When monoclinic LiGeTaO5 (space group #15) (+2.4% uniaxial strain parallel to [010]) is calculated with DFT-PBEsol, the unit-cell parameter a is 7.555 Å, the b lattice parameter is 8.317 Å, the unit-cell edge length c is 7.467 Å, the calculated density is 5.525 g/cm3, the average nearest-neighbor distance ⟨dNN⟩ is 1.838 Å and the shortest O nearest-neighbour distance is 1.758 Å. Experiment gives LiGeTaO5 (C2/c) a = 7.589, b = 8.13, c = 7.509 Å (diffraction structure determination, on the paper's own axes).
When GeSi2N4 (space group Pm) is calculated with DFT (LDA), the unit-cell parameter a is 7.699 Å, the b lattice parameter is 2.952 Å, the unit-cell edge length c is 7.727 Å, the calculated density is 4.023 g/cm3, the average nearest-neighbor distance ⟨dNN⟩ is 1.741 Å and the β (conventional cell) is 119.7 deg.
When rhombohedral Hf3ZrCN3 (space group #160) (+1% uniaxial strain parallel to [0001]) is calculated with DFT-PBE, the unit-cell parameter a is 3.232 Å, the unit-cell edge length c is 32.06 Å, the calculated density is 11.69 g/cm3, the average nearest-neighbor distance ⟨dNN⟩ is 2.271 Å, the shortest Zr nearest-neighbour distance is 2.307 Å and the longest center-to-vertex distance in the Zr coordination polyhedron is 2.365 Å.
We ran rev-vdW-DF2 on rhombohedral PbZnS2 (space group #160) and found that its unit-cell parameter a is 3.921 Å, its unit-cell edge length c is 23.65 Å, its calculated density is 5.326 g/cm3 and its average nearest-neighbor distance ⟨dNN⟩ is 2.470 Å.
When tetragonal Sr2ZrSnO6 (space group #87) is calculated with DFT-PBE, the unit-cell parameter a is 5.790 Å, the unit-cell edge length c is 8.339 Å, the calculated density is 5.715 g/cm3 and the average nearest-neighbor distance ⟨dNN⟩ is 2.195 Å.
When FeCo2NiB4 (space group Pm) (-1.5% biaxial strain in the (100) plane) is calculated with DFT-PBE, the unit-cell parameter a is 3.986 Å, the b lattice parameter is 2.989 Å, the unit-cell edge length c is 5.170 Å, the calculated density is 7.430 g/cm3, the average nearest-neighbor distance ⟨dNN⟩ is 1.951 Å and the shortest Ni nearest-neighbour distance is 2.116 Å.
We ran DFT-PBE on rhombohedral ZrNbCSi (space group #160) and found that its unit-cell parameter a is 3.236 Å, its unit-cell edge length c is 20.01 Å, its calculated density is 6.157 g/cm3 and its average nearest-neighbor distance ⟨dNN⟩ is 2.359 Å.
When delafossite copper tantalum nitride (space group #166) is calculated with DFT-r2SCAN, the unit-cell parameter a is 3.143 Å, the unit-cell edge length c is 17.43 Å, the calculated density is 9.105 g/cm3, the average nearest-neighbor distance ⟨dNN⟩ is 1.912 Å, the shortest Cu nearest-neighbour distance is 1.850 Å and the longest center-to-vertex distance in the Cu coordination polyhedron is 1.850 Å. As measured, CuTaN2 (R-3m) has a = 3.136, c = 17.438 Å (powder).
When Ge2SbAsTe5 (space group P3m1) is calculated with rev-vdW-DF2, the unit-cell parameter a is 4.213 Å, the unit-cell edge length c is 16.85 Å, the calculated density is 6.282 g/cm3 and the average nearest-neighbor distance ⟨dNN⟩ is 2.959 Å.
We ran DFT-PBE on monoclinic Ga4AlAs3Sb2 (space group #8) ((001) biaxial strain, ε = +1.6%) and found that its unit-cell parameter a is 14.13 Å, its b lattice parameter is 4.267 Å, its unit-cell edge length c is 10.27 Å, its calculated density is 4.825 g/cm3, its average nearest-neighbor distance ⟨dNN⟩ is 2.541 Å and its shortest Al nearest-neighbour distance is 2.519 Å.
We ran PBE+U on monoclinic Ni2WMoO8 (space group #12) and found that its unit-cell parameter a is 9.725 Å, its b lattice parameter is 8.847 Å, its unit-cell edge length c is 7.840 Å and its β (conventional cell) is 114.5 deg.
We ran DFT-PBEsol on TaVO5 (space group Cm) and found that its unit-cell parameter a is 12.39 Å, its b lattice parameter is 3.737 Å, its unit-cell edge length c is 3.898 Å, its calculated density is 5.737 g/cm3, its average nearest-neighbor distance ⟨dNN⟩ is 1.793 Å and its β (conventional cell) is 90.80 deg.